## YMoSi (space group P4/nmm)
r2SCAN+rVV10 results
net spin moment: 0.13 μ_B/atom

## intermetallic Cr₆MnCoSn₄ (space group I4mm)
r2SCAN results
remark: doubtful
net spin moment: 0.67 μ_B/atom

## K2NiF4-type O₄Sr₂V, (100) in-plane biaxial strain of +2.4%
mBEEF results
net spin moment: 0.14 μ_B/atom

## europium iridium boride (EuIr₃B₂) (space group P6/mmm)
LDA (VWN) results
net spin moment: 1.11 μ_B/atom

## intermetallic CaFe₂Al₃ (space group P4/mmm), +2.25% shear, axes [110] and [001]
LDA results
net spin moment: 0.42 μ_B/atom

## chromium gallium sulfide (CrGa₂S₄) (space group P-3m1), +1.5% (0001) biaxial strain, out-of-plane dimension fixed
r2SCAN results
net spin moment: 0.55 μ_B/atom

## ruthenium cobalt lead oxide (RuCoPbO₆) (space group P312)
HSEsol results
net spin moment: 0.33 μ_B/atom

## FrOsF6 (space group R-3m), -2% biaxial strain in the (10-10) plane
r2SCANh results
net spin moment: 0.38 μ_B/atom

## D019 Fe₃Sn
HSE06 results
net spin moment: 2.18 μ_B/atom
lab value: saturation moment per atom 1.7 μB (single crystal, 2 K, SQUID magnetometry)

## chromium molybdenum osmium silicide (CrMo₂Os₆Si₃) (space group Immm), lattice parameters set to CrMo₂Fe₆Si₃ values
r2SCAN results
remark: doubtful: it relaxed to a cell whose proportions differ from the given one's by over 8%
net spin moment: 0.17 μ_B/atom

## Cl₆Cs₂FeNa double perovskite (space group Fm-3m), +2.25% shear, axes [001] and [110]
HSE06 results
net spin moment: 0.50 μ_B/atom

## Fe2Co3Mn (space group P4mm)
r2SCAN results
net spin moment: 2.42 μ_B/atom

## MgCr2SnO6 (space group R3)
HSE06 results
net spin moment: 0.60 μ_B/atom

## MnFe2Pd (space group I4/mmm)
PBEsol results
remark: not the ground state
net spin moment: 2.22 μ_B/atom

## CuO₃Si (space group Pmma), [010] axis strained uniaxially by +3%
LC-ωPBE results
remark: not the ground state
net spin moment: 0.20 μ_B/atom

## TiCd2 (space group P6/mmm)
r2SCAN+SOC results
net spin moment: 0.46 μ_B/atom